DFT results

| crystal | symmetry | case | theory | result | experiment |
|---|---|---|---|---|---|
| MgSnGe$_2$O$_6$ | R3 | - | r²SCAN | hole effective mass (harmonic mean over directions) 0.858 mₑ | - |
| PtSnTe$_3$S | P3m1 | -1% uniaxial strain parallel to [11-20] | rev-vdW-DF2 | atomic volume 26.7 Å³/atom | - |
| Y2NiGa | P4/mmm | - | PBEsol | lowest optical phonon frequency at Γ (imaginary shown as negative) 102.0 1/cm | - |
| tetragonal YC$_2$ | I4/mmm | (001)-plane biaxial strain: +1% | rev-vdW-DF2 | calculated energy gap 0.00 eV | unstrained YC2 (I4/mmm): band gap = 0 eV (a metal, no gap) |